First-principles data

With SevenNet-0 (machine-learned potential), we obtain for Ruddlesden-Popper HfSr2O4 a volume of 15.5 Å³ per atom.
With r2SCAN+D3(BJ), we obtain for cubic GaN (+1.5% uniaxial deformation along [001]) a volume of 11.6 Å³ per atom. Measurements on unstrained GaN (P63mc) find a volume of 11.52 Å³/atom (diffraction).
With SevenNet-l3i5 (machine-learned potential), we obtain for titanium tungsten oxide (TiWO4) (space group Pc) a volume of 10.8 Å³ per atom.
With r2SCAN+rVV10, we obtain for 1T-TiSe2 (space group P-3m1) a volume of 22.1 Å³ per atom. As measured, it has a volume of 21.60 Å³/atom (diffraction).
Calculations on lead manganese iodide (PbMnI4) (space group R-3m) ((0001)-plane biaxial strain: -0.5%) with PBE+D3(BJ) yield a volume of 36.3 Å³ per atom.
Calculations on chalcopyrite InCuSe2 with PET-MAD-S 1.6+D3(BJ) (machine-learned potential) yield a volume of 24.2 Å³ per atom. Experimentally, it has a volume of 24.30 Å³/atom (293 K, diffraction).
With MACE-MPA-0 (machine-learned potential), we obtain for PTaO4 (space group Cmmm) a volume of 10.3 Å³ per atom.
With r²SCAN, we obtain for ruthenium molybdenum nitride (RuMoN2) (space group R-3m) (at a pressure of 6 GPa) a volume of 9.7 Å³ per atom.
Calculations on ordered Ge0.25Si0.75O2 (space group C2) with PET-OMat-S (machine-learned potential) yield a volume of 15.3 Å³ per atom.
Calculations on GeSb2Se4 (space group I-4m2) with GGA-PBE yield a volume of 26.6 Å³ per atom.
With GGA-PBEsol, we obtain for B2 RuTi (space group Pm-3m) (at a pressure of 4.5 GPa) a volume of 13.9 Å³ per atom. In experiments on RuTi (Pm-3m) at ambient pressure, the volume is 14.47 Å³/atom (diffraction).
Calculations on BaFeCoAs2 (space group I-4m2) (-1.2% biaxial strain in the (100) plane) with GGA-PBE yield a volume of 19.5 Å³ per atom.
With rev-vdW-DF2, we obtain for SnBr2 (space group Pnma) (-3.6% biaxial strain in the (001) plane) a volume of 30.3 Å³ per atom.
Calculations on high quartz (SiO2) with BLYP yield a volume of 14.2 Å³ per atom. As measured, it has a volume of 13.23 Å³/atom (diffraction).
Calculations on hafnium tungsten nitride (HfWN2) (space group P-6m2) with DFT-LDA yield a volume of 10.4 Å³ per atom.
With GGA-PBE, we obtain for AgCuSn (space group I4/mmm) a volume of 19.0 Å³ per atom.
Calculations on 10H-ZnS (space group P63mc) (-0.5% uniaxial strain along [11-20]) with r²SCAN yield a volume of 19.5 Å³ per atom. Measurements on unstrained ZnS (10-layer polytype, P63mc) find a volume of 19.76 Å³/atom (diffraction).
Calculations on TaN (space group P-62m) with revTPSS yield a volume of 11.4 Å³ per atom. In the lab, it shows a volume of 11.34 Å³/atom (diffraction).
Calculations on WS3 (space group Pm-3m) (at 4 GPa) with PET-OMat-S (machine-learned potential) yield a volume of 24.7 Å³ per atom.
With vdW-DF-cx, we obtain for GaIn3N4 (space group P3m1) a volume of 15.0 Å³ per atom.
Calculations on Fe8Co5Pd3 (space group Cmm2) (+1.5% biaxial strain in the (001) plane) with GGA-PBE yield a volume of 12.7 Å³ per atom.
With PET-MAD-S 1.6+D3(BJ) (machine-learned potential), we obtain for Ga2In2Se3Te (space group P3m1) ((0001)-plane biaxial strain: -0.8%) a volume of 28.0 Å³ per atom.
With DFT-LDA, we obtain for AlB2N3 (space group Cm) (at a pressure of 3 GPa) a volume of 8.5 Å³ per atom.
With GGA-PBEsol, we obtain for Al3As2Sb (space group P3m1) (-0.75% uniaxial deformation along [1-100]) a volume of 24.9 Å³ per atom.
With GGA-PBEsol, we obtain for ordered Zr0.25Ti0.75Si (space group Pm) (-1.2% uniaxial deformation along [100]) a volume of 15.2 Å³ per atom.
Calculations on NbTi5C3N3 (space group P3m1) (-1% uniaxial deformation along [1-100]) with MACE-MPA-0 (machine-learned potential) yield a volume of 10.0 Å³ per atom.
Calculations on W2SeTe3 (space group P-3m1) (at 2 GPa) with r2SCAN+D3(BJ) yield a volume of 23.1 Å³ per atom.
Calculations on MnFeNi2 intermetallic (space group P4/mmm) with PET-OMat-S (machine-learned potential) yield a volume of 11.2 Å³ per atom.
With GGA-PBE, we obtain for Zn3CdS3Se (space group Cm) ((001)-plane biaxial strain: +0.8%) a volume of 22.6 Å³ per atom.
With GFN1-xTB (tight binding), we obtain for GeSi5 (space group P3m1) a volume of 22.4 Å³ per atom.
With DFT-LDA, we obtain for Cr2WMoN4 (space group P3m1) a volume of 8.8 Å³ per atom.
Calculations on potassium zirconium tungsten oxide (K2ZrWO6) (space group P4/mmm) ((100)-plane biaxial strain: -2.4%) with GGA-PBE yield a volume of 13.0 Å³ per atom.